{"compound": "Al₃SbAs₂O₁₂", "space_group": "C2, #5", "method": "DFT-r2SCAN", "volume per atom [A^3/atom]": 14.2}
{"compound": "Ru₃Co₆Cu₅", "space_group": "P3m1, #156", "method": "DFT-PBEsol", "mean density of states in a window of roughly ±0.4 eV centred on E_F [states/eV per atom]": 0.986, "spin polarization ratio near the Fermi energy [%]": -20.99, "largest local spin magnetic moment μ_spin [μ_B]": 1.597}
{"compound": "InF₃", "space_group": "Pm3̄m, #221", "method": "BLYP", "Hill shear modulus [GPa]": 32.83, "VRH-averaged elastic modulus E [GPa]": 87.35, "elastic stiffness c11 [GPa]": 219.3, "elastic stiffness c12 [GPa]": 18.95, "elastic stiffness c44 [GPa]": 11.94}
{"compound": "CrSn₂", "space_group": "P6₄22, #181", "method": "PW91", "remark": "not the ground state; doubtful: it includes the strain energy of another functional's geometry", "ΔE_f [eV per atom]": 0.41}
{"compound": "ZnSc₂SiO₆", "space_group": "I4/m, #87", "method": "DFT (LDA)", "lattice constant a [Å]": 5.118, "c [Å]": 7.135, "theoretical density [g/cm³]": 4.965, "mean NN distance [Å]": 1.835, "minimum distance from O to its nearest neighbors [Å]": 1.695, "longest center-to-vertex distance in the O coordination polyhedron [Å]": 1.873}
{"compound": "LaInGa", "space_group": "P6̄m2, #187", "system": "lattice parameters set to LaHgGa values", "method": "rSCAN", "mean density of states in a window of roughly ±0.2 eV centred on E_F [states/eV per atom]": 0.494, "mean Fermi velocity ⟨v_F⟩ [10⁵ m/s]": 5.488}
{"compound": "TiO2", "space_group": "Fd-3m", "system": "-1.5% biaxial strain in the (001) plane", "method": "PBE+U", "strain energy [meV per atom]": 1.997, "mean in-plane stress σ_∥ (positive = tensile) [GPa]": -0.828}
{"compound": "Ba₂TiSnO₆", "space_group": "P4/mmm, #123", "system": "(001) in-plane biaxial strain of +2.4%", "method": "DFT-r2SCAN", "relative change in the (001) interplanar spacing [%]": -1.520}
{"compound": "HgZn₅S₆", "space_group": "Pm, #6", "method": "DFT-PBEsol", "hole effective mass (harmonic mean over directions) [m_e]": 0.368}
{"compound": "LiBiZr₂Se₆", "space_group": "Pmm2, #25", "system": "2 GPa", "method": "DFT (LDA)", "remark": "doubtful: the gap is so narrow that the bands may be inverted", "electron effective mass m* [m_e]": 0.44}
{"compound": "Pb₃ZrRu₂O₉", "space_group": "Cmmm, #65", "method": "DFT-PBEsol", "volume per atom [A^3/atom]": 12.8}
{"compound": "PbSnCl4", "space_group": "R-3m", "method": "GLLB-SC", "electron effective mass m* [m_e]": 0.56}
{"compound": "CdIn₂Se₂Te₂", "space_group": "Ama2, #40", "method": "DFT-PBE", "remark": "doubtful: the gap is so narrow that the bands may be inverted", "hole effective mass (harmonic mean over directions) [m_e]": 0.153}
{"compound": "Mn₃Au₃O₈", "space_group": "R32, #155", "method": "DFT-PBE", "remark": "doubtful", "volume per atom [A^3/atom]": 13.0}
{"compound": "MnFeNi2", "space_group": "I-4m2", "method": "DFT-PBEsol", "mean density of states in a window of roughly ±0.2 eV centred on E_F [states/eV per atom]": 0.783, "mean Fermi velocity ⟨v_F⟩ [10⁵ m/s]": 2.847, "spin polarization ratio near the Fermi energy [%]": -28.09, "largest local spin magnetic moment μ_spin [μ_B]": 3.142}
{"compound": "Al₂B₂N₃P", "space_group": "Pmm2, #25", "system": "1 GPa", "method": "SCAN", "electron effective mass m* [m_e]": 0.45}
{"compound": "Mo₃Nb₃CN₅", "space_group": "P4mm, #99", "method": "DFT-PBEsol", "theoretical density [g/cm³]": 8.790, "mean NN distance [Å]": 2.150, "lattice constant a [Å]": 3.017, "c [Å]": 13.46, "⟨d_NN⟩ (Mo site, 6-fold coordination) [Å]": 2.178}
{"compound": "WCrO₆", "space_group": "P4/mmm, #123", "method": "DFT-PBE", "theoretical density [g/cm³]": 5.251, "mean NN distance [Å]": 1.851, "lattice constant a [Å]": 3.757, "c [Å]": 7.434, "⟨d_NN⟩ (Cr site, 6-fold coordination) [Å]": 1.854}
{"compound": "diamond (C)", "method": "DFT-PBE", "Voigt-Reuss-Hill Poisson ratio ν_VRH": 0.073, "Vickers hardness (empirical model) [GPa]": 78.28, "longitudinal acoustic velocity (polycrystalline average) [km s⁻¹]": 17.93, "transverse wave speed c_T in a polycrystalline solid [km s⁻¹]": 12.17, "Debye characteristic temperature from elastic data [K]": 2212, "observed": "Poisson's ratio = 0.07 (diamond, CVD), Knoop hardness = 7000 kgf/mm² (diamond, natural), longitudinal speed of sound = 17.5 km/s (diamond), transverse speed of sound = 12.31 km/s (cubic, 298 K, quasi-isotropic), Debye temperature = 2240 K (diamond, 0 K)"}
{"compound": "BiSbSe₂Te", "space_group": "R3m, #160", "method": "DFT (LDA)", "lowest ω_opt(Γ) (< 0 if imaginary) [cm⁻¹]": 54.64}
{"compound": "MgZn₂S₂Se", "space_group": "P3m1, #156", "system": "(0001) in-plane biaxial strain of +3%", "method": "DFT-PBE", "strain energy [meV per atom]": 14.04, "mean in-plane stress σ_∥ (positive = tensile) [GPa]": 3.318}
{"compound": "cubic perovskite CsCdF3", "space_group": "Pm-3m", "system": "-2% biaxial strain in the (001) plane", "method": "DFT-PBEsol", "remark": "doubtful", "hole effective mass (harmonic mean over directions) [m_e]": 0.978}
{"compound": "Au₃Cu₃Sn₂", "space_group": "Amm2, #38", "system": "+4.5% axial strain in the [100] direction", "method": "DFT-PBEsol", "remark": "doubtful", "strain energy [meV per atom]": 4.294}
{"compound": "β-Ag₂Te", "system": "(001) in-plane biaxial strain of +1.5%", "method": "DFT-PBEsol", "volume per atom [A^3/atom]": 22.1, "observed": "unstrained Ag2Te (P21/c): volume = 22.56 Å³/atom (297 K, diffraction)"}
{"compound": "GaTaO4", "space_group": "C2", "method": "TPSS", "calculated smallest direct gap [eV]": 3.663}
{"compound": "Ga₃AlP₂As₂", "space_group": "R3m, #160", "method": "TPSS", "electron effective mass m* [m_e]": 0.09}
{"compound": "enargite Cu₃AsS₄", "system": "biaxially strained by +1% in the (001) plane, cell otherwise fixed", "method": "DFT-PBE", "mean NN distance [Å]": 2.306, "minimum distance from Cu to its nearest neighbors [Å]": 2.307, "longest center-to-vertex distance in the Cu coordination polyhedron [Å]": 2.347}
{"compound": "Ag₃Bi₂PS₆", "space_group": "P3̄m1, #164", "method": "TPSS", "remark": "doubtful", "mean density of states in a window of roughly ±0.4 eV centred on E_F [states/eV per atom]": 0.084}
{"compound": "V₂MnFe", "space_group": "P4/mmm, #123", "method": "DFT (LDA)", "total magnetic moment per atom [μB/atom]": 0.13}
{"compound": "MnPtPdNi", "space_group": "Pmmm", "method": "DFT-PBE", "volume per atom [A^3/atom]": 13.9}
{"compound": "Pb₂ZrTiO₆", "space_group": "P4mm, #99", "method": "DFT-PBEsol", "lattice constant a [Å]": 3.994, "c [Å]": 8.413, "theoretical density [g/cm³]": 8.036, "mean NN distance [Å]": 2.066}
{"compound": "LiIn3As2Se2", "space_group": "P-4m2", "method": "DFT-PBEsol", "elastic stiffness c13 [GPa]": 32.26, "elastic stiffness c33 [GPa]": 48.89, "elastic stiffness c44 [GPa]": 23.18, "Voigt-Reuss-Hill Poisson ratio ν_VRH": 0.302, "longitudinal acoustic velocity (polycrystalline average) [km s⁻¹]": 3.650, "transverse wave speed c_T in a polycrystalline solid [km s⁻¹]": 1.945}